{"compound": "trigonal YLuAl2O6", "space_group": "P-3m1, #164", "system": "+2.4% [0001] uniaxial strain", "method": "r2SCAN", "mean electron effective mass [m_e]": 0.39}
{"compound": "Ga3B2NP4", "space_group": "R3m", "system": "+2.25% shear strain between [0001] and [11-20]", "method": "r2SCAN", "energy relative to the unstrained cell [meV/atom]": 1.671, "shear stress [GPa]": 1.594}
{"compound": "tetragonal Bi2FeAlO6", "space_group": "P4/mmm, #123", "system": "external pressure of 12 GPa", "method": "PBE", "density of states within about 0.2 eV of the Fermi level [states/eV per atom]": 0.294, "spin polarisation near the Fermi level [%]": -57.94}
{"compound": "tetragonal Nb2WMo2", "space_group": "I4/mmm, #139", "method": "PBEsol", "density of states within about 0.2 eV of the Fermi level [states/eV per atom]": 0.540}
{"compound": "B1 tantalum monocarbide", "method": "MS2", "density of states within about 0.2 eV of the Fermi level [states/eV per atom]": 0.303, "mean Fermi velocity [10⁵ m/s]": 9.838}
{"compound": "trigonal Al3InGa2N6", "space_group": "P3m1, #156", "method": "optB88-vdW", "remark": "doubtful: it includes the strain energy of another functional's geometry", "formation energy [eV/atom]": -1.10}
{"compound": "hexagonal HfSeTe", "space_group": "P-6m2, #187", "method": "LDA", "density of states within about 0.2 eV of the Fermi level [states/eV per atom]": 0.306}
{"compound": "hexagonal LiTaF3", "space_group": "P6_3/mmc, #194", "method": "AM05", "density of states within about 0.2 eV of the Fermi level [states/eV per atom]": 0.903}
{"compound": "CdZn3O4", "space_group": "Cm", "system": "P1 order with 46% unlike pairs", "method": "SevenNet-0+D3(BJ) (machine-learned potential)", "volume [Å³/atom]": 13.2}
{"compound": "Ga5AlN6", "space_group": "Cm", "method": "PBE", "remark": "doubtful: it includes the strain energy of another functional's geometry", "formation energy [eV/atom]": -0.60}
{"compound": "Sn4C9Si3", "space_group": "P3m1", "method": "BLYP", "density of states within about 0.4 eV of the Fermi level [states/eV per atom]": 0.158}
{"compound": "trigonal HgZn5S6", "space_group": "P3m1, #156", "method": "Stillinger-Weber (force field)", "volume [Å³/atom]": 20.6}
{"compound": "trigonal SiSSe", "space_group": "P3m1, #156", "method": "PET-OMAD-S+D3(BJ) (machine-learned potential)", "volume [Å³/atom]": 18.2}
{"compound": "tetragonal Co6CuAl", "space_group": "P4/mmm, #123", "method": "PBE", "density of states within about 0.2 eV of the Fermi level [states/eV per atom]": 1.264, "spin polarisation near the Fermi level [%]": -79.25, "largest spin moment on one atom [μB]": 1.688}
{"compound": "alpha-quartz SiO2", "space_group": "P3221", "system": "+2% biaxial strain in the (0001) plane", "method": "non-SCC DFTB (tight binding)", "remark": "without LO-TO splitting", "highest zone-center phonon frequency [cm-1]": 1188, "measured": "unstrained SiO2 (P3221): highest zone-centre phonon 1157 cm⁻¹ (1.5 K, infrared reflectivity fit)"}
{"compound": "Mg3Pb3S4Se2", "space_group": "Cm", "method": "PBEsol", "volume [Å³/atom]": 22.6}